Calculated properties

With r2SCAN, for the best-conducting or the mean polarisation, we obtain for monoclinic Bi5Ga2O12 in C2/m (remark: above a zero of ε1 at 0.59 eV that is too damped to count) an Epl of the lowest plasmon mode (best-conducting or average polarization) of 19.38 eV.
With r2SCAN+rVV10, we obtain for rhombohedral LiSbTe2 in R-3m a calculated density of 5.68 g/cm3, an energy relative to competing phases of 24 meV/atom and an E_coh of 2.86 eV per atom.
Calculations on triclinic Cu2ZnSiTe2Se2 in P1 (temperature: 300) with r2SCAN meta-GGA yield a lattice thermal conductivity along the c axis at 300 K (BTE, r2SCAN) of 5.70 W/(m·K).
With vdW-DF-cx, we obtain for tetragonal Hf4IrTl in P4/mmm a formation energy of -0.4 eV per atom.
With r2SCAN+rVV10, we obtain for a (201)-oriented surface of B20 cobalt monosilicide (spin-unpolarized) a surface energy σ of 2.6 J m⁻².
Calculations on triclinic KLi3TiO4 in P-1 with r2SCAN, quasi-harmonic to first order yield an average linear CTE at 300 K (r2SCAN) of 18.6 ppm/K, a r2SCAN Grüneisen parameter γ at 300 K of 1.32 and a r2SCAN thermal pressure coefficient at 300 K of 3.51 MPa/K.
Calculations on hexagonal Y2Ge in P-62m with r2SCAN meta-GGA yield a formation energy of -0.8 eV per atom.
Calculations on hexagonal Ca(SH)Br in P6_3mc with r2SCAN+rVV10 yield a B0 of 18 GPa.
In experiments on InTe (Fm-3m), the bulk modulus is 69.7 GPa (6-coordinate). Calculations on rocksalt indium monotelluride with r2SCAN+rVV10 yield a B0 of 49 GPa.
With G0W0 from r2SCAN (with r2SCAN's spin-orbit coupling added), we obtain for monoclinic CdSbP in C2 a calculated spin-orbit-corrected G0W0 minimum direct gap of 1.13 eV and a calculated G0W0+SOC direct–fundamental gap difference of 0.46 eV.
With Boltzmann equation in the hybrid HSE06, we obtain for orthorhombic RbLaF4 in Pnma a fractional contribution of the wave-like channel to κph at T = 300 K (BTE, HSE06 force constants) of 20.00 %, an anisotropy factor κ_lat(max)/κ_lat(min) at T = 300 K from the BTE with the HSE06 hybrid functional of 1.99, a HSE06-BTE phonon thermal conductivity at 300 K, minimised over all directions of 1.14 W/(m·K), a mean ratio of phonon linewidth to phonon frequency at 300 K from the Boltzmann equation with HSE06 force constants of 4.80 % and a κl,avg (HSE06, T = 300 K) of 1.69 W/(m·K).
With r2SCAN+U, we obtain for tetragonal Sr2CrO3Cl in P4/nmm a maximum magnetic moment on an individual atom of 2.28 Bohr magnetons, a μ0M of 0.00 T and a ferromagnetic stabilization energy relative to the lowest competing magnetic order of -8 meV per magnetic atom.
With r2SCAN+rVV10, we obtain for a (11-23)-oriented surface of rhombohedral HgGa4Sb4Te in R3m a surface energy σ of 0.6 J m⁻².
With r2SCAN with the gap of HSE06, with independent particles, we obtain for monoclinic Sc2GeO5 in C2/c an Im(ñ) of the film at 193 nm of 0.04 and a real part of the film's complex refractive index at 193 nm of 2.44.
With r2SCAN meta-GGA, we obtain for cubic CaAl2O4 (monocalcium aluminate) in Fd-3m a largest eigenvalue of κ_lat (r2SCAN, phonon BTE, T = 300 K) of 7.70 W/(m·K).
With r2SCAN+U, we obtain for monoclinic Ca2CuSb2O8 in C2/m a V/N of 13 Å3/atom.
With r2SCAN meta-GGA, we obtain for the (11-2) surface of ScTi5N4 in C2/m a vacuum work function of 3.2 eV.
With r2SCAN+U, we obtain for monoclinic CoP2O6 (cobalt metaphosphate) in C2/c (remark: without scattering by spins) a BTE-calculated LTC along the a axis at 300 K using r2SCAN+U of 1.36 W/(m·K), a lattice thermal conductivity along the b axis at 300 K (BTE, r2SCAN+U) of 1.86 W/(m·K), a lattice thermal conductivity along the c axis at 300 K (BTE, r2SCAN+U) of 1.45 W/(m·K), a lattice thermal conductivity along the most conductive direction at 300 K (BTE, r2SCAN+U) of 1.86 W/(m·K) and a κl,avg (300 K, isotopically pure, BTE, r²SCAN+U) of 1.58 W/(m·K).
When HfGeSe (P4/nmm) is measured, the volume is 18.61 Å³/atom (diffraction). With r2SCAN meta-GGA, we obtain for tetragonal HfGeSe in P4/nmm a V/N of 19 Å3/atom.
With strained cells' stresses (r2SCAN), we obtain for triclinic Ba9Nb2O(CN2)N8 in P-1 a longitudinal modulus M passed to AMSET of 95 GPa.
Calculations on Hf3WN6 in Cmc21 with an optimally tuned hybrid (PBE-based) yield a tuned SR EXX fraction of 16.0 % and a Wannier spread Ω of the orbital used for tuning of 2.07 Å².
Calculations on orthorhombic Ba3ZnIn in Cmcm with r2SCAN meta-GGA yield a formation energy of -0.3 eV per atom.
Calculations on rhombohedral Zr2NiGa3 in R-3m with r2SCAN meta-GGA yield a calculated density of 7.72 g/cm3, an energy relative to competing phases of 64 meV/atom, an E_coh of 4.70 eV per atom and a total DOS at the Fermi energy of 0.21 per eV per atom.
Calculations on monoclinic Zn3In2Te6 in C2 (temperature: 300) with r2SCAN+rVV10 yield a lattice thermal conductivity along the c axis at 300 K (BTE, r2SCAN) of 3.88 W/(m·K).
Calculations on tetragonal CuAlSnS4 in P4_122 with r2SCAN+rVV10 yield a magnetization M of 0.0 μB/atom.
Calculations on rhombohedral CaHgO2 in R-3m with r2SCAN0 yield a magnetization M of 0.0 μB/atom.
Calculations on Hf4NiP in P4/mcc with r2SCAN meta-GGA yield a B0 of 147 GPa.
Calculations on alpha-copper gallium oxide with Boltzmann equation in r2SCAN yield a fraction of the phonon thermal conductivity carried by interband tunneling at 300 K (r2SCAN BTE) of 0.48 %, a κL,max/κL,min (r2SCAN, 300 K) of 1.8, a r2SCAN phonon thermal conductivity κph in the direction of poorest heat conduction at 300 K of 23.43 W/(m·K), a r2SCAN average phonon linewidth-to-frequency ratio at 300 K of 1.7 % and a κl,avg (300 K, phonon BTE, r2SCAN) of 29.69 W/(m·K).
Calculations on olivine-type Mg2SiS4 with strained cells' levels (r2SCAN, without spin-orbit coupling) yield a deformation potential Ξ of the conduction band of 3.1 eV.
With r2SCAN with the gap of HSE06, with independent particles, we obtain for T′-samarium cuprate in I4/mmm an Im(ñ) of the film at 193 nm of 0.35, a real part of the film's complex refractive index at 193 nm of 2.27 and a thickness for OD 3 at 193 nm of 293 nm.
Calculations on tetragonal ZrTaC2 in I4_1/amd with r2SCAN meta-GGA yield a formation energy of -0.9 eV per atom.
With r2SCAN meta-GGA, we obtain for orthorhombic Y3Ga11 in Immm a formation energy of -0.5 eV per atom.